GaAlCdTe4 (No. 82) / DFT (PBE) / cell volume per atom: 34 Å³ per atom
bcc Ta, at 2 GPa / DFT (r2SCAN) / K_0: 212 GPa; vs experiment: Ta (bcc, Im-3m) at ambient pressure: bulk modulus 192 GPa (single crystal, 300 K, adiabatic)
AlGaIn2O6 (No. 187) / DFT (PBEsol) / ΔE_f: -2.1 eV atom⁻¹
W4Se3Te5 (No. 6) / r2SCAN+D3(BJ) / mean W-site bond distance (CN = 8): 2.730 angstrom
Ni3PtFe3 (No. 160), -2.4% biaxial strain in the (0001) plane / EAM (force field) / strain energy per atom: 14.65 meV/atom / average in-plane stress (tensile positive): -8.931 GPa
TlGeTe, 2D sheet / DFT (PBE) / average nearest-neighbor distance ⟨d_NN⟩: 2.744 angstrom / thickness between the outermost atoms: 9.159 angstrom / lattice constant a: 4.328 angstrom / mean Tl-site bond distance (CN = 4): 2.864 angstrom
GeBi3InSe7 (No. 156) / r2SCAN+rVV10 / ΔE_f: -0.4 eV atom⁻¹
GaSc3YN5 (No. 160) / PET-OMat-S (machine-learned potential) / modulus of rigidity (Hill average): 89.42 GPa / Young's modulus (Voigt–Reuss–Hill average): 230.7 GPa / elastic constant C11: 346.6 GPa / elastic constant C12: 120.2 GPa / elastic constant C13: 83.52 GPa / elastic constant C33: 379.1 GPa
LiI (No. 225) / DFT (PBE) / cell volume per atom: 27 Å³ per atom; vs experiment: volume 27.00 Å³/atom (diffraction)
Pb2SSe (No. 227) / WC (remark: doubtful: it includes the strain energy of another functional's geometry) / ΔE_f: -0.5 eV atom⁻¹
NbZr2HfO8 (No. 10) / MACE-MPA-0 (machine-learned potential) / softest optical mode frequency at q = 0 (negative if unstable): -194.7 cm^-1
scheelite-type NaO4I, at 12 GPa / DFT (PBE) / softest optical mode frequency at q = 0 (negative if unstable): 102.9 cm^-1 / direction-averaged optical dielectric constant: 3.859 / polarization-averaged long-wavelength refractive index: 1.964; vs experiment: NaO4I (I41/a) at ambient pressure: refractive index 1.743 (powder, at 589 nm, along c, grain immersion in white light)
Al6P2As3Sb (Cm), +0.8% uniaxial strain along [001] / PET-MAD-S 1.6 (machine-learned potential) / cell volume per atom: 23 Å³ per atom
Cu3Mn (No. 65), -1.5% uniaxial strain along [010] / DFT (PBE) (remark: not the ground state) / magnetization M: 0.9 μB per atom
MnNiP (P-62m), +1.6% biaxial strain in the (0001) plane / DFT (PBE) / lattice constant a: 5.952 angstrom / cell parameter along the c axis: 3.399 angstrom / crystal density: 6.908 g/cc / average nearest-neighbor distance ⟨d_NN⟩: 2.284 angstrom / minimum first-shell distance around Mn: 2.364 angstrom / maximum distance from Mn to its first-shell neighbors: 2.686 angstrom
Sn2SeTe (No. 123) / DFT (LDA) (remark: doubtful: it includes the strain energy of another functional's geometry) / ΔE_f: -0.3 eV atom⁻¹
Nb2TaN3 (No. 139) / DFT (PBE) / cell volume per atom: 11 Å³ per atom
TiPbBa2O6 (No. 225), at 5 GPa / DFT (r2SCAN) / lattice constant a: 8.193 angstrom / crystal density: 7.558 g/cc / average nearest-neighbor distance ⟨d_NN⟩: 2.162 angstrom / mean Pb-site bond distance (CN = 6): 2.142 angstrom
NbMoRu2 (P4/mmm), -0.75% biaxial strain in the (100) plane / DFT (PBEsol) / softest optical mode frequency at q = 0 (negative if unstable): 115.6 cm^-1
SnMgLa2O6 (No. 123) / MACE-MPA-0 (machine-learned potential) / ΔE_f: -2.8 eV atom⁻¹
CdMnTe2 (P-3m1), -2% uniaxial strain along [0001] / DFT (LDA) / mean transverse normal strain: 0.846 %
In2Cu3Ni3 (No. 166) / DFT (r2SCAN) (remark: doubtful: it includes the strain energy of another functional's geometry) / ΔE_f: 0.0 eV atom⁻¹
Heusler SnNi2V (No. 225) / TPSS (remark: not the ground state) / near-Fermi-level density of states (DOS, window half-width ≈ 0.2 eV): 1.145 states/eV per atom / average Fermi velocity: 1.993 10⁵ m/s / spin polarization around the Fermi energy: 48.57 % / largest atomic spin magnetic moment: 0.601 μB
NbWZnKO6 (No. 216) / DFT (PBE) / cell volume per atom: 13 Å³ per atom
SnSi6C7 (No. 160), at 2 GPa / DFT (PBE) / volumetric change: -1.003 %
AuMn (No. 221), on the lattice of MnPd / DFT (PBE) / magnetization M: 0.0 μB per atom
GaInLu2O6 (No. 187) / DFT (r2SCAN) (remark: doubtful: it includes the strain energy of another functional's geometry) / ΔE_f: -2.9 eV atom⁻¹
Al2Sc3N5 (No. 12) / PET-OMAD-S (machine-learned potential) / cell volume per atom: 10 Å³ per atom
TiPtSiGe (Pmn21), +2% uniaxial strain along [100] / SCAN (remark: doubtful: the average over energy may be far from the value at the Fermi level itself, and can even change the other way) / near-Fermi-level density of states (DOS, window half-width ≈ 0.2 eV): 0.335 states/eV per atom
Al2Ga3P4As (No. 8), +3% uniaxial strain along [001], other dimensions held / DFT (PBEsol) / hole conductivity effective mass (directional harmonic mean): 0.240 m_0 / strain energy per atom: 8.981 meV/atom / uniaxial stress (tension positive): 4.665 GPa
Mg5CdTe6 (No. 5), -1% uniaxial strain along [010] / HSE06@PBE / calculated minimum vertical band gap: 1.787 eV
HfTiO4 (P21/c), +2.25% shear strain between [001] and [010] / DFT (PBE) / hole conductivity effective mass (directional harmonic mean): 2.866 m_0 / strain energy per atom: 3.153 meV/atom / shear component of the stress tensor: 3.858 GPa